Calculations on gamma-TiH [P4_2/mmc] (ε_biax = -2.4% in the (001) plane) with WC yield a frequency of the lowest Γ-point optical mode (negative values denote imaginary frequencies) of 207.8 1/cm.
When NbC (Fm-3m) is measured, the volume is 11.16 Å³/atom (diffraction). Calculations on cubic NbC with DFT (PBE) yield a mean atomic volume of 11.3 Å³/atom.
Calculations on Ge4Sn [C2/m] with AM05 yield an electronic density of states near the Fermi level (within about 0.2 eV) of 0.050 states/eV per atom.
With DFT-LDA, we obtain for ZrAl2Pb [Pmm2] a calculated E_gap of 0.00 eV.
Measurements on BaRu2As2 (I4/mmm) find a = 4.152, c = 12.25 Å (ThCr2Si2-type tetragonal, 300 K, powder XRD). Calculations on ThCr2Si2-type BaRu2As2 with DFT (PBE) yield a lattice parameter a of 4.195 Å, a c of 12.33 Å, a theoretical density of 7.487 g/cm3 and an avg. NN distance r_NN of 2.648 Å.
Experiment gives unstrained MnSnO3 (R-3) a volume of 12.02 Å³/atom (diffraction). Calculations on ilmenite-type MnSnO3 (ε_biax = -2.25% in the (0001) plane) with DFT (PBE) yield a mean atomic volume of 12.1 Å³/atom.
Calculations on K2RuCl3Br3 [R3m] (ε_biax = +1% in the (0001) plane) with DFT (PBE) yield a lattice parameter a of 7.342 Å, a c of 17.53 Å, a theoretical density of 3.199 g/cm3, an avg. NN distance r_NN of 2.671 Å, a shortest K nearest-neighbour distance of 3.540 Å and a maximum first-shell bond length around potassium of 3.687 Å.
With RPBE, we obtain for PdNi7Si8 [Cm] (ε_biax = -2% in the (001) plane) an electronic density of states near the Fermi level (within about 0.4 eV) of 0.296 states/eV per atom.
Calculations on Te2SO9 [Cmmm] with DFT (PBEsol) yield an electronic density of states near the Fermi level (within about 0.4 eV) of 0.258 states/eV per atom.
Calculations on MgMnSe2 [Cm] (ε_biax = +0.5% in the (001) plane) with DFT (PBE) yield a mean atomic volume of 26.5 Å³/atom.
With r2SCAN+rVV10, we obtain for LiYPCl [R3m] (ε_biax = +0.75% in the (0001) plane) an E_strain of 0.787 meV atom⁻¹ and an average in-plane stress (tensile positive) of 0.879 GPa.
With PET-OMAD-S (machine-learned potential), we obtain for Ru3Sb4 [C2/m] (+1.5% uniaxial strain along [010]) an E_strain of 1.446 meV atom⁻¹ and a σ (uniaxial, tension positive) of 1.609 GPa.
With MACE-MPA-0 (machine-learned potential), we obtain for TiCrN2 [P4/mmm] a bulk elastic modulus of 210 GPa.
Experimentally, unstrained Fe5Si3 (D8_8 (Mn5Si3 type), P63/mcm) has an ordered moment of 1.05 μB (for Fe, 0 K, 4d site). Calculations on Fe5Si3 [P63/mcm] (-1.2% biaxial strain in the (0001) plane) with r2SCAN meta-GGA yield an electronic density of states near the Fermi level (within about 0.4 eV) of 0.631 states/eV per atom, a spin polarization P close to the Fermi level of -53.59 % and a maximum spin magnetic moment on a single atom of 2.130 μB.
With DFT (PBEsol), we obtain for PtPdSi2 [Pmn21] a mean atomic volume of 14.7 Å³/atom.
With DFT (PBEsol), we obtain for TiW2 [Fmmm] a lattice parameter a of 3.139 Å, a b of 4.491 Å, a c of 13.34 Å, a theoretical density of 14.67 g/cm3 and an avg. NN distance r_NN of 2.711 Å.